Computed values

Formula & Symmetry & Theory & Cell volume per atom [Å³ per atom] & measured \\
\hline
Ni2Co & P-3m1, #164 & SevenNet-0 (machine-learned potential) & 10.9 & - \\
neodymium tantalate & P2/c, #13 & DFT-PBEsol & 12.9 & NdTaO4 (C2/c): volume 13.12 Å³/atom (diffraction) \\